ordered KTaSe1.5S0.5 (P3m1)
functional: PET-OMat-S (machine-learned potential)
lowest optical phonon frequency at Γ (imaginary shown as negative): 34.71 cm⁻¹

NiSc2S4 (Fd-3m)
functional: PBEsol+DMFT
remark: not the ground state
calculated VBM–CBM gap: 0.00 eV

BaNa2GeSSe3 (Cm), -1% biaxial strain in the (001) plane
functional: HSE06
calculated min. direct gap: 2.823 eV
directionally averaged hole effective mass (harmonic mean): 0.973 m0
strain energy per atom: 0.885 meV atom⁻¹
average in-plane stress (tensile positive): -0.534 GPa

Ba2PtFeZn6 (Fm-3m), at 8 GPa
functional: PET-MAD-S 1.6 (machine-learned potential)
V/N: 20.0 Å³ per atom

Ca2Co3Ag (R-3m)
functional: r2SCAN+rVV10
formation energy: 0.10 eV atom⁻¹

B35 FeGe
functional: r2SCAN+SOC
calculated VBM–CBM gap: 0.00 eV
expt.: band gap = 0 eV (hexagonal kagome (CoSn type), metallic, no gap)

AlB2-type YB2
functional: LDA
mean density of states in a window of roughly ±0.4 eV centred on E_F: 0.357 states/eV per atom

Heusler Co2MnGa (Fm-3m), +1.2% biaxial strain in the (001) plane
functional: PBEsol
mass density: 8.922 g/cm^3
average distance from each atom to its closest neighbor: 2.448 Å
minimum distance from Mn to its nearest neighbors: 2.448 Å
longest Mn–X distance (X = first-shell neighbor): 2.448 Å
(001) out-of-plane strain: -1.540 %

Fe4PtNi (P6/mmm), +2% biaxial strain in the (0001) plane
functional: r2SCAN+rVV10
magnetization M: 2.06 μ_B/atom

LaIr2GaSi (I4mm)
functional: HSE06
lowest optical phonon frequency at Γ (imaginary shown as negative): 117.5 cm⁻¹

AgInSe2 (P1)
functional: PBEsol
energy relative to the R3m ordering: -22.97 meV atom⁻¹

Cu2HgSnS2Se2 (C2)
functional: HSE06
remark: doubtful: it includes the strain energy of another functional's geometry
energy relative to the Fmm2 ordering: 8.158 meV atom⁻¹

Zr2HfCu3 (P4/mmm)
functional: r2SCAN
V/N: 17.1 Å³ per atom

ordered Mg0.6Hg0.4S (I-4m2)
functional: PBEsol
Debye temperature from elastic constants: 228.3 K

Zr2Pd2InBi (I-42d)
functional: r2SCAN
a-axis lattice constant: 6.418 Å
unit-cell parameter c: 12.88 Å
mass density: 9.002 g/cm^3
average distance from each atom to its closest neighbor: 2.749 Å

Mg4CuO5 (Immm)
functional: r2SCAN
formation energy: -2.54 eV atom⁻¹